First-principles data

intermetallic TaRu3 in Pm-3m, at the lattice parameters of VRu3
functional: HISS
elastic stiffness coefficient c44: 281.7 GPa
polycrystalline Poisson's ratio ν (Hill average): 0.336
longitudinal acoustic velocity (polycrystalline average): 6.735 km/s
polycrystalline transverse sound velocity: 3.344 km/s
Debye temperature from elastic constants: 474.9 K

calcium lanthanum palladium arsenide CaLaPd2As2 in P-3m1
functional: PET-OMat-S (machine-learned potential)
elastic stiffness coefficient c44: 26.60 GPa
polycrystalline Poisson's ratio ν (Hill average): 0.340
longitudinal acoustic velocity (polycrystalline average): 4.063 km/s
polycrystalline transverse sound velocity: 2.001 km/s
Debye temperature from elastic constants: 237.7 K

Ti4MoWNi2 in P4/mmm
functional: SevenNet-l3i5 (machine-learned potential)
elastic stiffness coefficient c44: 51.27 GPa
polycrystalline Poisson's ratio ν (Hill average): 0.370
longitudinal acoustic velocity (polycrystalline average): 5.402 km/s
polycrystalline transverse sound velocity: 2.454 km/s
Debye temperature from elastic constants: 336.2 K

GeSi2C2Sn in I-4m2
functional: PET-OMat-S (machine-learned potential)
elastic stiffness coefficient c44: 96.73 GPa
polycrystalline Poisson's ratio ν (Hill average): 0.237
Vickers hardness (empirical model): 10.84 GPa
longitudinal acoustic velocity (polycrystalline average): 6.592 km/s
polycrystalline transverse sound velocity: 3.869 km/s
Debye temperature from elastic constants: 510.2 K

rutile germanium oxide
functional: MACE-MPA-0 (machine-learned potential)
elastic stiffness coefficient c44: 138.6 GPa
polycrystalline Poisson's ratio ν (Hill average): 0.238
longitudinal acoustic velocity (polycrystalline average): 7.955 km/s
polycrystalline transverse sound velocity: 4.666 km/s
Debye temperature from elastic constants: 721.4 K
experimental value: C44 161.5 GPa (single crystal, ultrasonics), Poisson's ratio 0.256 (rutile, 293 K, Hill average of single-crystal elastic constants, ultrasonic pulse), longitudinal speed of sound 8.56 km/s (rutile, 298 K), transverse speed of sound 4.85 km/s (rutile, polycrystal), Debye temperature 773.3 K (rutile, 293 K, from elastic constants, Hill average of single-crystal elastic constants, ultrasonic pulse)

yttrium scandium oxide YSc2O3 in P-3m1
functional: MACE-MPA-0 (machine-learned potential)
elastic stiffness coefficient c44: 86.86 GPa
polycrystalline Poisson's ratio ν (Hill average): 0.286
longitudinal acoustic velocity (polycrystalline average): 7.592 km/s
polycrystalline transverse sound velocity: 4.154 km/s
Debye temperature from elastic constants: 598.3 K

LaInTeSe in R3m
functional: SevenNet-0 (machine-learned potential)
elastic stiffness coefficient c44: 13.51 GPa
polycrystalline Poisson's ratio ν (Hill average): 0.308
longitudinal acoustic velocity (polycrystalline average): 2.838 km/s
polycrystalline transverse sound velocity: 1.494 km/s
Debye temperature from elastic constants: 153.0 K

RbIF in I4/mmm
functional: WC
elastic stiffness coefficient c44: 1.74 GPa

ruthenium germanide RuGe2 in P4/mmm, at the lattice parameters of RuSi2
functional: MACE-MPA-0 (machine-learned potential)
elastic stiffness coefficient c44: 53.15 GPa
polycrystalline Poisson's ratio ν (Hill average): 0.364
longitudinal acoustic velocity (polycrystalline average): 6.737 km/s
polycrystalline transverse sound velocity: 3.119 km/s
Debye temperature from elastic constants: 432.1 K

calcium nickel aluminum arsenide CaNi2AlAs in I-4m2
functional: MACE-MPA-0 (machine-learned potential)
elastic stiffness coefficient c44: 45.14 GPa
polycrystalline Poisson's ratio ν (Hill average): 0.316
longitudinal acoustic velocity (polycrystalline average): 4.880 km/s
polycrystalline transverse sound velocity: 2.534 km/s
Debye temperature from elastic constants: 329.8 K

intermetallic HfTiNbSn in P4mm
functional: PET-MAD-S 1.6 (machine-learned potential)
elastic stiffness coefficient c44: 53.76 GPa
polycrystalline Poisson's ratio ν (Hill average): 0.368
longitudinal acoustic velocity (polycrystalline average): 4.194 km/s
polycrystalline transverse sound velocity: 1.919 km/s
Debye temperature from elastic constants: 238.7 K

intermetallic Ti2Cr in I4/mmm
functional: MACE-MPA-0 (machine-learned potential)
elastic stiffness coefficient c44: 24.56 GPa
polycrystalline Poisson's ratio ν (Hill average): 0.342
longitudinal acoustic velocity (polycrystalline average): 5.182 km/s
polycrystalline transverse sound velocity: 2.542 km/s
Debye temperature from elastic constants: 346.4 K

ordered Sn0.125Ge0.8125Si0.0625 in P3m1
functional: PET-OMat-S (machine-learned potential)
elastic stiffness coefficient c44: 31.33 GPa
polycrystalline Poisson's ratio ν (Hill average): 0.221
Vickers hardness (empirical model): 5.411 GPa
longitudinal acoustic velocity (polycrystalline average): 4.481 km/s
polycrystalline transverse sound velocity: 2.682 km/s
Debye temperature from elastic constants: 301.4 K

V4ZnSnC2 in P-6m2
functional: PET-OMat-S (machine-learned potential)
elastic stiffness coefficient c44: 90.55 GPa
polycrystalline Poisson's ratio ν (Hill average): 0.239
longitudinal acoustic velocity (polycrystalline average): 6.307 km/s
polycrystalline transverse sound velocity: 3.695 km/s
Debye temperature from elastic constants: 521.2 K

ZnCd3Ta2Pd18 in I4mm
functional: PET-OMAD-S (machine-learned potential)
elastic stiffness coefficient c44: 83.07 GPa
polycrystalline Poisson's ratio ν (Hill average): 0.339
longitudinal acoustic velocity (polycrystalline average): 4.575 km/s
polycrystalline transverse sound velocity: 2.256 km/s
Debye temperature from elastic constants: 305.0 K

zirconium bismuth nitride Zr2BiN in P6_3/mmc
functional: SevenNet-0 (machine-learned potential)
remark: doubtful: it relaxed to a cell whose proportions differ from the given one's by over 8%
elastic stiffness coefficient c44: 33.05 GPa
polycrystalline Poisson's ratio ν (Hill average): 0.382
longitudinal acoustic velocity (polycrystalline average): 4.332 km/s
polycrystalline transverse sound velocity: 1.891 km/s
Debye temperature from elastic constants: 240.7 K